r2SCAN predicts that Mg2Zn3SSe4 (R3m) (+1.5% biaxial strain in the (10-10) plane) has a hole mass (harmonic mean over directions) of 0.430 m_e, an energy relative to the unstrained cell of 3.259 meV/atom and a mean in-plane stress, positive in tension of 1.534 GPa.
PBEsol+D3(BJ) gives monoclinic Au2HgSiS3Se (#8) a hole mass (harmonic mean over directions) of 0.389 m_e.
r2SCAN gives CuSiAsS (R3m) a hole mass (harmonic mean over directions) of 0.381 m_e and a median energy of the optical transitions of 4.370 eV.
MGGAC predicts that Nb2O5 (Pnma) (remark: doubtful) has a hole mass (harmonic mean over directions) of 3.275 m_e.
rVV10 gives trigonal HgInTeI (#156) ((0001) in-plane biaxial strain of +1.6%, no out-of-plane cell relaxation) a hole mass (harmonic mean over directions) of 0.259 m_e, an energy relative to the unstrained cell of 3.246 meV/atom and a mean in-plane stress, positive in tension of 0.814 GPa.
optB88-vdW predicts that cubic dimagnesium carbide (#225) ((001) in-plane biaxial strain of -2.25%, no out-of-plane cell relaxation) has a hole mass (harmonic mean over directions) of 0.664 m_e.
GLLB-SC gives CI4 (Fdd2) (remark: doubtful) a hole mass (harmonic mean over directions) of 1.707 m_e.
As measured, unstrained ZnSe (F-43m) has a hole mass of 0.6 m_e (density-of-states). GLLB-SC predicts that 2H-zinc(II) selenide (under uniaxial strain of -0.75% in the [1-100] direction) has a hole mass (harmonic mean over directions) of 0.340 m_e.
r2SCAN+D3(BJ)-ATM predicts that monoclinic C2H6Hg (#14) (under +3.38% shear between [001] and [010]) (remark: doubtful) has a hole mass (harmonic mean over directions) of 1.280 m_e.
PBEsol gives orthorhombic Ba2Lu2O5 (#46) ((100) in-plane biaxial strain of +1.5%, no out-of-plane cell relaxation) (remark: doubtful) a hole mass (harmonic mean over directions) of 0.859 m_e.
AK13 gives LiGaSnSe4 (Ama2) a hole mass (harmonic mean over directions) of 1.131 m_e.
In the lab, CdTe (F-43m) shows a hole mass of 0.72 mₑ (of the heavy hole) and a shear modulus of 14.2 GPa. In the lab, CdTe (cubic, F-43m) shows a Young's modulus of 36.52 GPa. LDA predicts that rhombohedral cadmium telluride (#166) has a hole mass (harmonic mean over directions) of 0.407 m_e, a shear modulus (Hill average) of 14.01 GPa, a Young's modulus (Hill average) of 36.61 GPa, an elastic constant C11 of 62.97 GPa and an elastic constant C12 of 30.56 GPa.
r2SCAN predicts that orthorhombic Li2NaTaSe2S2 (#42) has a hole mass (harmonic mean over directions) of 1.212 m_e.
r2SCAN predicts that monoclinic BaSr2Mg3O6 (#5) has a hole mass (harmonic mean over directions) of 2.898 m_e.
vdW-DF2 gives rhombohedral strontium hafnium sulfide (#148) a hole mass (harmonic mean over directions) of 0.633 m_e.
HLE17 predicts that trigonal YTaN2O (#154) (remark: doubtful) has a hole mass (harmonic mean over directions) of 1.425 m_e.